Compound	Space group	Theory	Remark	Result	expt.
Pt2SBr2	I-4m2, #119	HSE06+D3	-	largest atomic moment 0.20 μB; magnetisation 0.10 T	-
UPd2Pb	Fm-3m, #225	PBE	-	largest atomic moment 2.08 μB; magnetisation 0.00 T; size of the spin polarisation at Fermi level 0.0 %; lead of parallel spins over the best other order -63 meV per magnetic atom	-
MnFeAs	P4/nmm, #129	PBE	-	largest atomic moment 3.16 μB; magnetisation 0.00 T; size of the spin polarisation at Fermi level 0.0 %; lead of parallel spins over the best other order -125 meV per magnetic atom	ordered moment = 3.6 μB (tetragonal, for Mn, 290 K)
FrCuF3	C2/c, #15	r2SCAN	-	largest atomic moment 0.75 μB; magnetisation 0.00 T; lead of parallel spins over the best other order -19 meV per magnetic atom	-
MnFeF6	C2, #5	r²SCAN+U	-	largest atomic moment 4.04 μB; magnetisation 0.00 T; lead of parallel spins over the best other order -62.5 meV per magnetic atom	-
SrEu(CO3)2	Pm, #6	r²SCAN+rVV10	the magnetic order is undecided	largest atomic moment 6.75 μB; magnetisation 0.63 T; lead of parallel spins over the best other order 0.0 meV per magnetic atom	-
OsNbO2(PO4)2	P-1, #2	r2SCAN	-	largest atomic moment 1.24 μB; magnetisation 0.00 T; lead of parallel spins over the best other order -39 meV per magnetic atom	-
clinopyroxene CaCoSi2O6	-	PBE	-	largest atomic moment 2.52 μB; magnetisation 0.00 T; lead of parallel spins over the best other order -5 meV per magnetic atom	ordered moment = 3.3 μB (for Co, neutron powder diffraction)
barium cobaltite	P212121, #19	r2SCAN	-	largest atomic moment 2.74 μB; magnetisation 0.00 T; lead of parallel spins over the best other order -310 meV per magnetic atom	BaCoO3 (hexagonal, chains of face-sharing CoO6 octahedra, P63/mmc): ordered moment = 0.53 μB (for Co, neutron powder diffraction)
NaCoZr2F11	C2/m, #12	r²SCAN+U	the magnetic order is undecided	largest atomic moment 2.66 μB; magnetisation 0.16 T; lead of parallel spins over the best other order 0.0 meV per magnetic atom	-
ZnCo4Fe3O8	Pmm2, #25	r2SCAN	-	largest atomic moment 3.49 μB; magnetisation 0.00 T	-
Li2Fe3VO8	Imm2, #44	HSE06	-	largest atomic moment 3.83 μB; magnetisation 0.41 T; lead of parallel spins over the best other order -225 meV per magnetic atom	-
BaMnF3	Pm-3m, #221	r²SCAN+U	-	largest atomic moment 4.33 μB; magnetisation 0.00 T; size of the spin polarisation at Fermi level 0.0 %; lead of parallel spins over the best other order -64 meV per magnetic atom	-
BeCm2TiO6	R3, #146	r2SCAN	-	largest atomic moment 6.42 μB; magnetisation 0.00 T; lead of parallel spins over the best other order -7 meV per magnetic atom	-
NiFe2O2F4	P42/mnm, #136	r²SCAN+U	-	largest atomic moment 3.91 μB; magnetisation 0.00 T; lead of parallel spins over the best other order -76 meV per magnetic atom	-
LaBr2	P63/mmc	PBE	-	largest atomic moment 0.36 μB; magnetisation 0.10 T; lead of parallel spins over the best other order 0.0 meV per magnetic atom	-
BaNi4O8	P-3m1	r²SCAN+U	-	largest atomic moment 1.63 μB; magnetisation 0.00 T; lead of parallel spins over the best other order -4.2 meV per magnetic atom	-
In3CrTe5	P3m1	r²SCAN+rVV10	the magnetic order is undecided	largest atomic moment 3.31 μB; magnetisation 0.12 T; lead of parallel spins over the best other order 0.0 meV per magnetic atom	-
Tl2MoBr4	P4/mmm, #123	r²SCAN+U	-	largest atomic moment 2.89 μB; magnetisation 0.00 T; lead of parallel spins over the best other order -54 meV per magnetic atom	-
Fe11O16	P1, #1	r²SCAN+U	-	largest atomic moment 3.95 μB; magnetisation 0.15 T; lead of parallel spins over the best other order -132 meV per magnetic atom	-
FeVMoO7	P2/m, #10	PBE	-	largest atomic moment 3.37 μB; magnetisation 0.00 T; lead of parallel spins over the best other order -41 meV per magnetic atom	FeVMoO7 (P-1): ordered moment = 4 μB (for Fe, at 4 K, by neutron diffraction)
BaMn2Ni2As3	P-4m2, #115	r2SCAN	-	largest atomic moment 3.69 μB; magnetisation 0.53 T; size of the spin polarisation at Fermi level 79 %; lead of parallel spins over the best other order 5.8 meV per magnetic atom	-
UMoC2	Pnma, #62	r2SCAN	-	largest atomic moment 0.95 μB; magnetisation 0.00 T; size of the spin polarisation at Fermi level 0.0 %; lead of parallel spins over the best other order -5 meV per magnetic atom	-
ZrCrB8	Pmmm, #47	r2SCAN	-	largest atomic moment 0.88 μB; magnetisation 0.00 T; size of the spin polarisation at Fermi level 0.0 %; lead of parallel spins over the best other order -36 meV per magnetic atom	-